DFT results

Compound & Space group & System & Theory & Remark & Result & experiment \\
\hline
Zn₃NCl₂I & Pm & - & PBEsol+D3(BJ) & - & volume 20.3 A^3/atom & - \\
ScAgAlSn & Pmmm & at the lattice parameters of ScAgGaSn & PET-OMat-S (machine-learned potential) & without LO-TO splitting & highest-frequency Γ mode without LO–TO splitting 255 1/cm & - \\
RaCu₂Cl₆ & Immm & at the lattice parameters of RaAg₂Cl₆ & HSE06 & doubtful: it relaxed to a cell whose proportions differ from the given one's by over 8% & density of electronic states g(E) within roughly 0.2 eV on either side of the Fermi level 0.177 states/eV per atom & - \\
MgPt2Al & P4/mmm & on the lattice of MgAu2Al & BEEF-vdW & - & density of electronic states g(E) within roughly 0.2 eV on either side of the Fermi level 0.451 states/eV per atom; Fermi-surface average of vF 7.266 10⁵ m/s & - \\
Cs₂Na₃LiP₂ & Pm & - & PET-OMat-S (machine-learned potential) & - & formation enthalpy -0.33 eV/atom & - \\
CuAuSn & I4mm & - & HSE06 & - & lowest optical phonon frequency at Γ (imaginary shown as negative) 75.29 1/cm & - \\
AlB₃SbAs₃ & Pm & - & HSE06 & - & calculated energy band gap 1.16 eV & - \\
SrCa₃Sb₄N₄ & Cm & - & PET-OMAD-S (machine-learned potential) & - & K0 53 GPa & - \\
InAl₂As₂Sb & Pm & - & HSE06 & - & calculated smallest direct gap 0.867 eV & - \\
MnFe₂Co₃ & P4/mmm & - & HSE03 & - & magnetic moment per atom 2.39 μB/atom & - \\
KCuTe & P6₃/mmc & - & BEEF-vdW & - & calculated smallest direct gap 0.585 eV & - \\
Ag & Fm-3m & - & v2-sregTM & - & calculated energy band gap 0.00 eV & band gap 0 eV (a metal, no gap) \\
ZnGaAsO & Pca21 & - & BLYP & - & calculated smallest direct gap 0.443 eV & - \\
GaGeP & P3m1 & strained +4.5% in shear between [0001] and [112̄0] & HSE06 & - & calculated smallest direct gap 1.460 eV; total energy per atom referenced to zero strain 6.767 meV atom⁻¹; shear stress component 2.262 GPa & - \\
Ti₃W & Immm & - & SevenNet-0 (machine-learned potential) & - & volume 16.6 A^3/atom & - \\
MgCdZnTe₂Se & C2 & - & PET-MAD-S 1.6 (machine-learned potential) & - & polycrystalline shear wave velocity 1.871 km/s; θD from the mean sound velocity 200.6 K & - \\